Simulation summary

Compound  Symmetry  System  expt.  Functional  Remark  Result
Ba2 Lu4 O9 Sr1  R32, #155  at 5 gigapascals  -  HSE06  -  computed smallest direct gap 4.761 eV
CaPdAg  Imma  -  -  PBEsol  -  bulk elastic modulus 88 GPa
Bi2 Ga1 In1  P-4m2, #115  -  -  r2SCAN  -  elastic stiffness c33 57.13 GPa; elastic stiffness c44 24.31 GPa; νH 0.293; polycrystalline longitudinal sound velocity 3.009 km/s; transverse elastic wave velocity in the polycrystal 1.629 km/s; elastic-constant Debye temperature TD 165.1 K
Re5 Ta4 Ti1  P4/mmm, #123  -  -  LAK  doubtful: it includes the strain energy of another functional's geometry  enthalpy of formation -0.56 eV per atom
L12-ordered CoNi3  -  -  CoNi3 (Fm-3m): ordered moment = 1.9 μB (for Co, neutron diffraction)  MN15-L  -  degree of spin polarisation around EF -78.65 %; largest on-site spin moment 2.139 Bohr magnetons
Mg2Pb2SSe3  P3m1  -  -  MS1  -  atomic volume 31.4 Å³ per atom
Ag2 S3 Ti1  Cc, #9  -  -  PET-OMat-S (machine-learned potential)  -  bulk elastic modulus 52 GPa
La1 Mn1 O6 Sb1  P312, #149  at 6 gigapascals  -  PBEsol+U  -  electron effective mass 1.67 m_0
CaIrO3-type magnesium metasilicate  -  at 4.5 gigapascals  -  r2SCAN  -  median photon energy hν for optical transitions 14.68 eV
Ge7Si4C3  R3m  +2.4% biaxial strain in the (0001) plane  -  r2SCAN  -  atomic volume 17.9 Å³ per atom
Pd2 Y1 Zn3  P6/mmm, #191  -  -  PBEsol  -  elastic stiffness c33 214.1 GPa; elastic stiffness c44 47.62 GPa; νH 0.325; polycrystalline longitudinal sound velocity 4.720 km/s; transverse elastic wave velocity in the polycrystal 2.404 km/s; elastic-constant Debye temperature TD 314.6 K
C5H8N4O4  Cc  at 4 GPa  -  DSH  -  computed energy band gap 6.82 eV
Al5 Cu6 Nb1  Cmmm, #65  -  -  PET-MAD-S 1.6 (machine-learned potential)  doubtful: it relaxed to a cell whose proportions differ from the given one's by over 8%  GH 38.52 GPa; Young's modulus (Voigt–Reuss–Hill average) 104.3 GPa; νH 0.353; polycrystalline longitudinal sound velocity 5.196 km/s; transverse elastic wave velocity in the polycrystal 2.475 km/s; elastic-constant Debye temperature TD 348.9 K
stannite BeCu2SnS4  -  -  -  r2SCAN  -  atomic volume 18.3 Å³ per atom
TiRuCoAl  Pmmm  -  -  HSE06  doubtful  computed energy band gap 0.35 eV
Pd5 Pt1 Sn8  P2/m, #10  sheared by +3.6% between the [001] and [010] axes  -  PBEsol  -  N(E) within ~0.4 eV of EF 0.355 states/eV per atom; E(ε) − E(0) 3.545 meV/atom; τ 1.541 GPa
CsRbAu2SSe  Amm2  -  -  PBEsol  -  enthalpy of formation -0.71 eV per atom
cubic perovskite SnTiO3  -  initial space group: Pm-3m  SnTiO3 (R-3): highest zone-centre phonon = 706 cm⁻¹ (powder, 300 K, Raman)  PBEsol  without LO-TO splitting  top zone-centre optical mode 499 1/cm
S6 Ta3 W1  R3, #146  -  -  PET-MAD-S 1.6 (machine-learned potential)  -  atomic volume 17.4 Å³ per atom
TiFeGa  I4mm  -  -  PET-OMat-S (machine-learned potential)  -  elastic stiffness c44 65.85 GPa; νH 0.345; polycrystalline longitudinal sound velocity 5.171 km/s; transverse elastic wave velocity in the polycrystal 2.516 km/s; elastic-constant Debye temperature TD 350.4 K
Mn1 Pd6 Ti1  P4/mmm, #123  at 10 gigapascals  -  SevenNet-l3i5 (machine-learned potential)  -  GH 75.11 GPa; Young's modulus (Voigt–Reuss–Hill average) 202.1 GPa; elastic stiffness c11 276.9 GPa; elastic stiffness c12 181.7 GPa; elastic stiffness c13 184.8 GPa; elastic stiffness c33 306.1 GPa
O6 Re1 Sr1 Te1  P312, #149  -  -  PBEsol+SOC  -  net spin moment 0.10 Bohr magnetons per atom
Al3 N7 Y4  R3m, #160  -  -  r2SCAN+rVV10  -  computed energy band gap 0.62 eV
O9 Pb3 Ru1 Ti1 Zr1  Amm2, #38  -1.2% biaxial strain parallel to (100)  -  HSE06  -  computed energy band gap 0.00 eV
Pd4 Si4 Zr3  Immm, #71  -  -  HSE12  -  computed energy band gap 0.00 eV
Au2 Ga1  Fm-3m, #225  -  -  r2SCAN  -  enthalpy of formation -0.12 eV per atom
Co2 Mg1 Pd9  I4/mmm, #139  -  -  WC  -  net spin moment 0.50 Bohr magnetons per atom
In4AlP3As2  I-4m2  -  -  r2SCAN  -  computed smallest direct gap 1.077 eV
FeGe2  I4/mcm  -1.5% uniaxial strain along [001]  -  PBEsol  -  net spin moment 0.36 Bohr magnetons per atom
carbon dioxide (CO2)  P42/mnm, #136  -  -  LC-ωPBE  -  computed energy band gap 14.12 eV
Mg3 O6 Rh1  R-3, #148  -  -  r2SCAN  doubtful: a missing or small moment may come from starting with too little spin, or none  N(E) within ~0.4 eV of EF 0.633 states/eV per atom
UWB4  Cmmm  -  -  r2SCAN  doubtful  net spin moment 0.31 Bohr magnetons per atom